Computed values

Measurements on SnCaO3 (Pm-3m) find a = 3.8 Å (diffraction). Measurements on SnCaO3 (perovskite type, Pnma) find a density of 5.572 g/cm³ (X-ray cell volume). With DFT-r2SCAN, we obtain for cubic SnCaO3 a lattice parameter along the a axis of 4.016 Å, a crystallographic density D_x of 5.300 g cm⁻³ and a mean nearest-neighbour (NN) spacing of 2.175 Å.
Calculations on orthorhombic AlGaCu2O4 (No. 58) with DFT-PBEsol yield a lattice parameter along the a axis of 5.054 Å, a cell length b of 11.36 Å, a length of lattice vector c of 2.910 Å, a crystallographic density D_x of 5.723 g cm⁻³, a mean nearest-neighbour (NN) spacing of 1.874 Å and a minimum first-shell distance around Ga of 1.978 Å.
Calculations on rhombohedral SnSiGe2 (No. 160) (-2% biaxial strain in the (0001) plane) with DFT-PBEsol yield a lattice parameter along the a axis of 4.035 Å, a length of lattice vector c of 40.87 Å, a crystallographic density D_x of 5.049 g cm⁻³, a mean nearest-neighbour (NN) spacing of 2.461 Å, a minimum first-shell distance around Si of 2.383 Å and a first-shell Si bond distance (max.) of 2.447 Å.
With PBE+D3(BJ), we obtain for monoclinic TiHfSe4 (No. 12) (-1.5% biaxial strain in the (001) plane) a lattice parameter along the a axis of 13.26 Å, a cell length b of 3.550 Å, a length of lattice vector c of 6.269 Å, a crystallographic density D_x of 6.836 g cm⁻³, a mean nearest-neighbour (NN) spacing of 2.578 Å and a minimum first-shell distance around Hf of 2.634 Å.
Calculations on NbRuRhCo (Pmmm) (+1.5% biaxial strain in the (001) plane) with DFT-PBEsol yield a lattice parameter along the a axis of 3.785 Å, a cell length b of 3.822 Å, a length of lattice vector c of 3.758 Å, a crystallographic density D_x of 10.87 g cm⁻³, a mean nearest-neighbour (NN) spacing of 2.667 Å and a minimum first-shell distance around Ru of 2.667 Å.
Calculations on monoclinic PtTi3Si4 (No. 6) with DFT-PBEsol yield a lattice parameter along the a axis of 4.927 Å, a cell length b of 3.717 Å, a length of lattice vector c of 6.349 Å, a crystallographic density D_x of 6.443 g cm⁻³, a mean nearest-neighbour (NN) spacing of 2.466 Å and an angle β between the conventional lattice vectors a and c of 91.43 °.
With DFT-r2SCAN, we obtain for HfZr2TiO8 (I-4) (+3% biaxial strain in the (001) plane) a lattice parameter along the a axis of 5.175 Å, a length of lattice vector c of 10.27 Å, a crystallographic density D_x of 6.482 g cm⁻³, a mean nearest-neighbour (NN) spacing of 1.999 Å, a minimum first-shell distance around O of 1.871 Å and a first-shell O bond distance (max.) of 2.213 Å.
With PBE+U, we obtain for tetragonal PbAg2Eu2 (No. 136) a lattice parameter along the a axis of 8.352 Å and a length of lattice vector c of 8.376 Å.
With DFT-PBE, we obtain for Hg6ZnSeTe6 (R3m) (+2% biaxial strain in the (0001) plane) a lattice parameter along the a axis of 4.720 Å, a length of lattice vector c of 78.17 Å, a crystallographic density D_x of 6.982 g cm⁻³, a mean nearest-neighbour (NN) spacing of 2.817 Å, a minimum first-shell distance around Te of 2.679 Å and a first-shell Te bond distance (max.) of 2.891 Å.
Calculations on Ta5NbN6 (R3) (at 9 GPa) with DFT-PBEsol yield a lattice parameter along the a axis of 5.336 Å, a length of lattice vector c of 18.08 Å, a crystallographic density D_x of 12.08 g cm⁻³, a mean nearest-neighbour (NN) spacing of 1.952 Å, a minimum first-shell distance around N of 1.951 Å and a first-shell N bond distance (max.) of 2.091 Å.
With DFT (LDA), we obtain for rhombohedral TiMg2GeO6 (No. 146) (+0.5% uniaxial strain along [0001]) a lattice parameter along the a axis of 4.968 Å, a length of lattice vector c of 13.68 Å, a crystallographic density D_x of 4.517 g cm⁻³, a mean nearest-neighbour (NN) spacing of 1.890 Å, a minimum first-shell distance around Mg of 2.016 Å and a first-shell Mg bond distance (max.) of 2.149 Å.
With DFT-PBE, we obtain for Ga5AlAs6 (R3) (+2.4% biaxial strain in the (0001) plane) a lattice parameter along the a axis of 7.205 Å, a length of lattice vector c of 19.90 Å, a crystallographic density D_x of 4.594 g cm⁻³, a mean nearest-neighbour (NN) spacing of 2.510 Å, a minimum first-shell distance around Al of 2.500 Å and a first-shell Al bond distance (max.) of 2.522 Å.
As measured, Mg2As2O7 (C2/m) has a = 6.567, b = 8.524, c = 4.739 Å (X-ray diffraction, on the paper's own axes). As measured, unstrained Mg2As2O7 (thortveitite type, C2/m) has a density of 3.982 g/cm³ (directly measured density). With DFT-PBE, we obtain for thortveitite-type Mg2As2O7 (No. 12) (-1% uniaxial strain along [100]) a lattice parameter along the a axis of 6.548 Å, a cell length b of 8.701 Å, a length of lattice vector c of 4.849 Å, a crystallographic density D_x of 3.829 g cm⁻³, a mean nearest-neighbour (NN) spacing of 1.777 Å and a minimum first-shell distance around As of 1.705 Å.
Calculations on monoclinic NiSnF4 (No. 15) with PBE+U yield a lattice parameter along the a axis of 9.895 Å, a cell length b of 5.987 Å, a length of lattice vector c of 12.96 Å and an angle β between the conventional lattice vectors a and c of 95.80 °.
Calculations on Cu5NiSn2 (Amm2) (-2% biaxial strain in the (010) plane) with DFT-r2SCAN yield a lattice parameter along the a axis of 4.191 Å, a cell length b of 5.549 Å, a length of lattice vector c of 9.380 Å, a crystallographic density D_x of 9.346 g cm⁻³, a mean nearest-neighbour (NN) spacing of 2.573 Å and a minimum first-shell distance around Cu of 2.535 Å.
In the lab, SnPd (Pnma) shows a = 6.13 Å (oP8, on the paper's own axes). With DFT-PBEsol, we obtain for orthorhombic SnPd (No. 62) a lattice parameter along the a axis of 6.125 Å, a cell length b of 3.938 Å, a length of lattice vector c of 6.289 Å, a crystallographic density D_x of 9.856 g cm⁻³, a mean nearest-neighbour (NN) spacing of 2.659 Å and a minimum first-shell distance around Sn of 2.659 Å.
With DFT-PBEsol, we obtain for MgZn3O4 (P3m1) (-1.2% biaxial strain in the (11-20) plane) a lattice parameter along the a axis of 3.228 Å, a length of lattice vector c of 10.22 Å, a crystallographic density D_x of 5.054 g cm⁻³, a mean nearest-neighbour (NN) spacing of 1.964 Å, a minimum first-shell distance around Mg of 1.954 Å and a first-shell Mg bond distance (max.) of 1.979 Å.
With DFT-PBEsol, we obtain for trigonal SnMgN2 (No. 156) (at 10 GPa) a lattice parameter along the a axis of 3.349 Å, a length of lattice vector c of 5.389 Å, a crystallographic density D_x of 5.424 g cm⁻³, a mean nearest-neighbour (NN) spacing of 2.006 Å, a minimum first-shell distance around Mg of 2.013 Å and a first-shell Mg bond distance (max.) of 2.066 Å.
Calculations on tetragonal Al4NiCoRh2 (No. 123) with DFT-PBEsol yield a lattice parameter along the a axis of 5.827 Å, a length of lattice vector c of 2.928 Å, a crystallographic density D_x of 7.205 g cm⁻³ and a mean nearest-neighbour (NN) spacing of 2.520 Å.
With PBE+U, we obtain for orthorhombic CoAg2F4 (No. 55) a lattice parameter along the a axis of 5.950 Å, a cell length b of 10.62 Å and a length of lattice vector c of 3.188 Å.
With DFT (LDA), we obtain for orthorhombic Zr2LaNaO6 (No. 38) a lattice parameter along the a axis of 8.219 Å, a cell length b of 5.700 Å, a length of lattice vector c of 5.778 Å, a crystallographic density D_x of 5.402 g cm⁻³, a mean nearest-neighbour (NN) spacing of 2.108 Å and a minimum pair distance r_min around Zr sites of 2.014 Å.
With DFT-PBE, we obtain for hexagonal ZnMgO2 (No. 187) a lattice parameter along the a axis of 3.507 Å, a length of lattice vector c of 4.349 Å, a crystallographic density D_x of 4.363 g cm⁻³ and a mean nearest-neighbour (NN) spacing of 2.025 Å.
Experimentally, SiC (P63mc) has a = 3.081, c = 5.039 Å (α, wurtzite) and a density of 3.2 g/cm³ (2H wurtzite, single crystal, X-ray density, X-ray diffraction). With DFT-PBEsol, we obtain for 2H-SiC (No. 186) a lattice parameter along the a axis of 3.083 Å, a length of lattice vector c of 5.060 Å, a crystallographic density D_x of 3.197 g cm⁻³ and a mean nearest-neighbour (NN) spacing of 1.888 Å.
Calculations on tetragonal TaLaCd2N4 (No. 119) (at 12 GPa) with DFT-PBEsol yield a lattice parameter along the a axis of 4.477 Å, a length of lattice vector c of 10.40 Å, a crystallographic density D_x of 9.571 g cm⁻³, a mean nearest-neighbour (NN) spacing of 2.173 Å, a minimum first-shell distance around La of 2.314 Å and a first-shell La bond distance (max.) of 2.570 Å.